Computed values

MEAM (force field) predicts that L10 FePt (space group P4/mmm) (+0.5% biaxial strain in the (001) plane) (remark: without LO-TO splitting) has an ω_max(Γ) of 223 cm^-1.

GGA-PBEsol predicts that In₂GaAlN₄ (space group Cm) has a calculated band gap of 0.72 eV.

In the lab, LiNbO3 (rhombohedral, R3c) shows a formation enthalpy of -1342 kJ/mol, or -2.782 eV/atom (powder, 298 K, oxide melt solution calorimetry with thermochemical cycle). SevenNet-l3i5+D3(BJ) (machine-learned potential) predicts that ilmenite lithium niobate has an E_form of -2.49 eV atom⁻¹.

r²SCAN predicts that Sr₂PbTi₃O₉ (space group P4/mmm) (under biaxial strain of +1% in the (001) plane) (remark: doubtful: the result may have an error that comes from the set-up or the analysis) has a hole eff. mass (directional harmonic avg.) of 1.419 m0.

PET-MAD-S 1.6 (machine-learned potential) predicts that TiW (space group Cmmm) (uniaxial [010] strain of -1.5%) has a lowest q = 0 optical phonon frequency ν_opt (minus sign if imaginary) of 140.1 cm^-1.

GFN1-xTB (tight binding) predicts that SnSi₃C₂Ge₂ (space group P3m1) has a density of states within about 0.4 eV of the Fermi energy of 0.116 states/eV per atom.

LDA gives zirconium oxysulfide (space group P4̄m2) a calculated band gap of 1.35 eV.

r²SCAN predicts that Pb₄Zr₂Sb₂O₁₃ (space group Imm2) (uniaxial [100] strain of -2.4%) has an effective mass of electrons of 0.36 m0.

WC gives ordered MgS₀.₅Se₀.₅ (space group P4̄m2) (uniaxial [110] strain of +0.5%) a mean atomic volume of 24.3 Å³/atom.

PW91 predicts that MgO (space group Fm-3m) has an effective mass of electrons of 0.34 m0.

GGA-PBE gives ordered Sn₀.₂₅Si₀.₂₅Ge₀.₅ (space group R3m) (under biaxial strain of +2.4% in the (0001) plane) a length of lattice vector a of 4.272 Å, a c-axis lattice parameter of 20.34 Å, a mass density of 4.524 g/cm^3, an average nearest-neighbor distance ⟨d_NN⟩ of 2.513 Å, a min. Si–1NN distance of 2.419 Å and a first-shell Si bond distance (max.) of 2.568 Å.

r²SCAN gives yttrium scandate (space group R3̄c) (at 6 GPa) a mean atomic volume of 12.1 Å³/atom.

r²SCAN predicts that B3V3N8 (space group P-6) (-4.5% uniaxial strain along [1-100]) has an energy relative to the unstrained structure of 14.60 meV/atom and a uniaxial stress (+ tensile, − compressive) of -10.09 GPa.

rev-vdW-DF2 predicts that WMoO6 (space group Pmc21) (+1.5% biaxial strain in the (001) plane, other dimensions held) has a calculated band gap of 1.56 eV.

PET-MAD-S 1.6 (machine-learned potential) gives TaNbN2 (space group P-6m2) (+3% biaxial strain in the (11-20) plane, other dimensions held) (remark: without LO-TO splitting) an ω_max(Γ) of 608 cm^-1.

r2SCAN+SOC gives technetium trioxide (space group Pm3̄m) a calculated band gap of 0.00 eV.

MACE-MPA-0 (machine-learned potential) predicts that Fe₇Co (space group Im3̄m) (uniaxial [110] strain of -3%) has a mean atomic volume of 11.7 Å³/atom.

PET-OMAD-S+D3(BJ) (machine-learned potential) predicts that a 2D form of Al₄TeSe₂S (uniaxial strain ε_yy = +4%, y in-plane and ⊥ shortest lattice vector) (remark: without LO-TO splitting) has an ω_max(Γ) of 450 cm^-1.

GGA-PBEsol gives CeHf₃Si₄ (space group Pm) (uniaxial [100] strain of -1%) a mean atomic volume of 18.0 Å³/atom.

HSE06@PBE gives SiGe (space group P3m1) (+1% uniaxial strain along [1-100]) a calculated smallest valence-to-conduction band gap at the same k-point of 1.037 eV.

In experiments on InSb (cubic, F-43m), the formation enthalpy is -30.5 kJ/mol (298 K). revTPSS predicts that rock-salt indium antimonide (space group Fm3̄m) has an E_form of 0.02 eV atom⁻¹.

GGA-PBEsol gives Pb2TiNbO6 (space group P4/mmm) (-3% uniaxial strain along [110]) a calculated band gap of 0.00 eV.

LDA predicts that Cs₂Cd₂Cl₃Br₃ (space group P6̄m2) (under biaxial strain of +2% in the (101̄0) plane) has a calculated band gap of 2.85 eV.

Experimentally, CaF2 (Fm-3m) has a formation enthalpy of -290.3 kcal/mol. PET-MAD-S 1.6+D3(BJ) (machine-learned potential) gives calcium fluoride (space group Pnma) an E_form of -4.28 eV atom⁻¹.